Calculated properties

Task: estimate the r2SCAN result for Bi6TaO12 (R-3).
Answer: shear modulus of elasticity 31 GPa and E-modulus 81 GPa

Task: estimate the r2SCAN result for the (051) surface of NiPt2Si6 (Immm) (no spin).
Answer: work function 4.8 eV

Task: estimate the HSE06 result for monoclinic HfInLiS₆Zr (C2/c).
Answer: calculated energy gap 2.1 eV

Q: What does r2SCAN+rVV10 give for hexagonal Bi₂ScZr (P6̄m2)?
A: The mean atomic volume is 27 Å3/atom.

Q: What does r2SCAN+rVV10 give for GdAg8Hg15ZnB7Se32 (P2) (remark: the magnetic order is undecided)?
A: The maximum local magnetic moment is 6.98 μB, the spontaneous magnetization is 0.05 T and the energy of the lowest non-ferromagnetic order relative to the ferromagnetic state is 0.0 meV per magnetic atom.

Q: What does r2SCANh give for monoclinic Cd₂Cs₂O₃ (P2₁/c)?
A: The ΔHf is -1.2 eV per atom.

Task: estimate the r2SCAN result for the (110) surface plane of orthorhombic BPd₂ (Pnnm) (slab: large).
Answer: meta-GGA (r2SCAN) adsorption energy for *H -0.36 eV, meta-GGA (r2SCAN) adsorption energy for *S -0.98 eV and difference in adsorption energies (H minus S) at the r²SCAN level 0.62 eV

Q: What does r2SCAN give for the (001) surface plane of tetragonal CsGe₂Ir₄LaSi₂ (P4mm) (different surface termination)?
A: The E_surf is 0.5 J/m2.

Task: estimate the PBEsol result for cubic BBiInPd₆ (F4̄3m).
Answer: mean atomic volume 15 Å3/atom

Task: estimate the HSE06 result for orthorhombic BeCN₂ (Pnma).
Answer: calculated direct gap Eg^dir 3.33 eV

Q: What does r2SCAN give for Ruddlesden-Popper Sr2TiO4 (I4/mmm) (no spin)?
A: The D_calc is 5.01 g/cc and the energy of cohesion is 6.15 eV per atom.
Experiment gives Sr2TiO4 (I4/mmm) a density of 4.7 g/cm³.

Task: estimate the the study of adsorption in BEEF-vdW (on RPBE's structures) result for the (101̄0) surface plane of hexagonal B₂Rh₆Sn₅ (P6̄2m) (slab: large).
Answer: σ_BEEF-vdW(ΔE_ads(H)) 0.10 eV, σ(E_ads) of CH₃ from the BEEF-vdW ensemble 0.12 eV and BEEF-vdW ensemble uncertainty in the adsorption energy difference between H and CH₃ 0.11 eV

Task: estimate the r2SCAN result for the (210) surface of Gd2Si2O7 (Pnma).
Answer: E_surf 1.1 J/m2

Task: estimate the HSE06 result for trigonal HgMnO₆Te (P312).
Answer: calculated energy gap 2.9 eV

Q: What does r2SCAN+U give for monoclinic YNMO (Y₂NiMnO₆) (P2₁/c)?
A: The magnetic moment per atom is 0.5 Bohr magnetons per atom.
Experiment gives it a saturation moment per atom of 0.497 μB (polycrystal, 5 K, magnetization up to 5 T).

Task: estimate the vdW-DF3-opt2 result for monoclinic MgMoS₄ (C2/m).
Answer: D_calc 2.95 g/cc and energy above the convex hull of competing phases 310 meV per atom

Q: What does r2SCAN give for the (001) surface plane of tetragonal BaN₂Zr (P4/nmm)?
A: The E_surf is 0.6 J/m2.

Q: What does r2SCAN give for the (100) surface plane of tetragonal Cd₇Mg₈P₃₂PtSn₁₆ (P4̄)?
A: The E_surf is 0.8 J/m2.

Q: What does r2SCAN give for orthorhombic Cs₃Pd₆Se₈ (Amm2)?
A: The mean atomic volume is 31 Å3/atom.

Q: What does r2SCAN give for a neutral S vacancy in LiCaGaAsS (R-3m) (S-rich)?
A: The formation energy is 5.3 eV.

Q: What does r2SCAN+D4 give for monoclinic vanadium(V) oxide (V₂O₅) (C2/m)?
A: The D_calc is 3.29 g/cc and the energy above the convex hull of competing phases is 55 meV per atom.
Experiment gives V2O5 (Pmmn) a density of 3.36 g/cm³ (293 K).

Task: estimate the r2SCAN result for monoclinic Ag₂F₃Nb₂O₇V (P2₁).
Answer: mean atomic volume 12 Å3/atom

Q: What does r2SCAN give for orthorhombic MnSiTi (Pnma)?
A: The magnetic moment per atom is 0.0 Bohr magnetons per atom.

Task: estimate the r2SCAN+rVV10 result for orthorhombic Ba₃O₁₄ (Amm2).
Answer: shear modulus of elasticity 13 GPa and E-modulus 35 GPa